Q: What does r2SCAN+D3(BJ) give for K2LuInO4 (P2/m, No. 10) (remark: without LO-TO splitting)?
A: The top optical phonon is 526 cm⁻¹.

Q: What does MACE-MPA-0+D3(BJ) (machine-learned potential) give for Hf2PtS6 (P-3m1) (+2% uniaxial strain along [11-20])?
A: The volume is 20.6 Å³ per atom.

Task: estimate the DSH result for Na2SrPbBr6 (R3, No. 146) (with the lattice vectors of Na2SrPbCl6).
Answer: calculated smallest direct gap 5.741 eV

Task: estimate the LDA result for GaAl3N3As (Cm, No. 8).
Answer: volume 13.0 Å³ per atom

Q: What does r2SCAN+D3(BJ) give for 2H-WSe2 (P63/mmc) (-2% uniaxial strain along [0001])?
A: The lowest optical phonon at the zone centre (negative if imaginary) is 26.23 cm⁻¹, the mean lattice thermal conductivity at 300 K is 39.70 W/(m K), the lattice thermal conductivity across the c axis at 300 K is 57.40 W/(m K), the lattice thermal conductivity along the c axis at 300 K is 4.316 W/(m K) and the mean lattice thermal conductivity at 300 K with a single isotope of each element is 42.97 W/(m K).
Measurements on unstrained WSe2 (P63/mmc) find a thermal conductivity of 2.45 W/(m K) (along c, 295 K, time-domain thermoreflectance) and a thermal conductivity of 40 W/(m K) (in the basal plane, 295 K, time-domain thermoreflectance).

Q: What does SevenNet-0 (machine-learned potential) give for HfGeSe4 (I4_1/a, No. 88)?
A: The lowest optical phonon at the zone centre (negative if imaginary) is 56.90 cm⁻¹.

Q: What does HSE06+BSE give for Li2YO6I (R-3, No. 148)?
A: The binding energy of the lowest direct exciton is 1.598 eV, the energy of the lowest bright exciton is 4.183 eV and the refractive index at 589 nm with excitons is 1.956.

Task: estimate the PBEsol on HSE06 bands with spin–orbit coupling result for SiC (carborundum) (Imm2, No. 44) (remark: doubtful).
Answer: hole mobility at 300 K (mean over directions) 798.5 cm²/(V s)
As measured, SiC (4H, P63mc) has a hole mobility of 115 cm²/(V s) (298 K, undoped).

Q: What does HSE give for CsKPdGe2 (P-6m2, No. 187)?
A: The calculated smallest direct gap is 0.883 eV.

Q: What does HSE give for Sc2RhPd (Fm-3m, No. 225)?
A: The lowest optical phonon at the zone centre (negative if imaginary) is 110.9 cm⁻¹.

Task: estimate the r²SCAN result for LiFe2IO6 (R3, No. 146) (remark: without LO-TO splitting).
Answer: top optical phonon 662 cm⁻¹

Q: What does r2SCAN-L give for BaGeAs (P-6m2, No. 187) (remark: doubtful)?
A: The density of states within about 0.2 eV of the Fermi level is 0.439 states/eV per atom and the mean Fermi velocity is 6.146 10⁵ m/s.

Task: estimate the r²SCAN result for FeCoGe4 (Cmmm, No. 65).
Answer: density of states within about 0.4 eV of the Fermi level 0.242 states/eV per atom, spin polarisation near the Fermi level 66.41 % and largest spin moment on one atom 0.824 μB

Q: What does SCAN+rVV10 give for chalcopyrite InGaP2 (I-42d)?
A: The volume is 22.5 Å³ per atom.

Task: estimate the HSE result for Pb2CdS2Se (P-3m1, No. 164).
Answer: calculated band gap 1.17 eV

Q: What does r²SCAN give for HfSn3O8 (P-4m2, No. 115) (under uniaxial strain of -1.5% in the [001] direction, other dimensions fixed)?
A: The calculated band gap is 3.05 eV.